First-principles data

When RuNi (P4/mmm) is calculated with DFT (r2SCAN), the formation energy is 0.18 eV per atom.
When ZnMgO2 (P-4m2) (ε_biax = +1.2% in the (100) plane) is calculated with DFT (LDA), the volume is 11.8 Å³ per atom.
When WSSe (R3m) is calculated with PBE+D3(BJ), the calculated band gap is 0.84 eV. Measurements on WSSe (R3m) find an optical gap of 1.77 eV (film, 1 layer, 295 K, micro-photoluminescence peak).
When CrCdSi (C2) is calculated with SevenNet-l3i5 (machine-learned potential) (remark: without LO-TO splitting), the highest zone-center phonon is 458 cm⁻¹.
When 1T-tin diselenide (shear strain of +4.5% between the [1-100] and [11-20] directions) is calculated with PBE+D3 (remark: without LO-TO splitting), the highest zone-center phonon is 238 cm⁻¹.
We ran LAK on ScNbO4 (P-4m2) and found that its volume is 10.9 Å³ per atom.
We ran PET-OMat-S (machine-learned potential) on SnCSi14 (P-42m) and found that its volume is 19.6 Å³ per atom.
We ran revPBE on Ga4PAs3 (Pmm2) and found that its calculated band gap is 0.58 eV. As measured, Ga4PAs3 (alloy, F-43m) has a band gap of 1.72 eV (film, photoluminescence).
When Ni3CoSiGe3 (Pm) is calculated with vdW-DF-cx, the density of states within about 0.2 eV of the Fermi level is 0.335 states/eV per atom.
When GaInS2 (P-6m2) is calculated with DFT (LDA), the elastic constant C13 is 13.81 GPa, the elastic constant C33 is 45.54 GPa and the elastic constant C44 is 10.46 GPa.
We ran rev-vdW-DF2 on GeSc2S2Te2 (R3m) and found that its volume is 26.3 Å³ per atom.
When Ni2In-type InCu2 is calculated with DFT (PBEsol), the volume is 14.7 Å³ per atom.
When Fe3SO6 (R3) (at 10 GPa) is calculated with DFT (r2SCAN), the lattice constant a is 5.098 Å, the lattice constant c is 14.00 Å, the density is 4.675 g/cm³, the mean distance to the nearest neighbour is 1.758 Å, the shortest distance from Fe to its first shell of neighbours is 1.813 Å and the longest distance from Fe to its first shell of neighbours is 2.072 Å.
When MoMgPb2O6 (C2/m) is calculated with revPBE+U (remark: doubtful), the hole mass (harmonic mean over directions) is 0.824 m_e.
We ran DFT (LDA) on Al2Ga2PN3 (Amm2) (Ama2-ordered) (remark: doubtful: it includes the strain energy of another functional's geometry) and found that its energy relative to the Fmm2 order is 80.81 meV/atom.
When WO3 (tungsten(VI) oxide) (Pm-3m) is calculated with PET-OMAD-S (machine-learned potential), the lowest optical phonon at the zone centre (negative if imaginary) is -192.8 cm⁻¹.
We ran DFT (PBEsol) on a 2D slab of Sb2S3 (antimony sulfide) (uniaxial strain of +1.6% parallel to the shortest primitive vector) and found that its calculated band gap is 0.55 eV.
When SnSiO4 (F-43m) is calculated with DFT (PBEsol), the bulk modulus is 112 GPa.
We ran DFT (PBEsol) on Ta2Sc3 (P3m1) and found that its volume is 20.4 Å³ per atom.
When Heusler Pd2MnGe (Fm-3m) (ε_biax = +1.5% in the (001) plane) is calculated with WC, the magnetic moment is 1.01 μB per atom. Experimentally, unstrained Pd2MnGe (L21, Fm-3m) has a saturation moment per atom of 0.8 μB (spontaneous magnetisation at 4.2 or 5 K).
When Sn2NaCsCl6 (P4/mmm) is calculated with PET-OMat-S (machine-learned potential), the lowest optical phonon at the zone centre (negative if imaginary) is -89.83 cm⁻¹.
When SeCl4 (selenium tetrachloride) (P2_12_12_1) is calculated with PBE+D3(BJ), the volume is 26.3 Å³ per atom. When SeCl4 (C2/c) is measured, the volume is 27.18 Å³/atom (diffraction).
When Cu3RuW2Ti2 (I4mm) is calculated with vdW-DF, the density of states within about 0.2 eV of the Fermi level is 0.853 states/eV per atom.
We ran DFT (PBE) on BiCaBa (I4/mmm) and found that its formation energy is -0.65 eV per atom.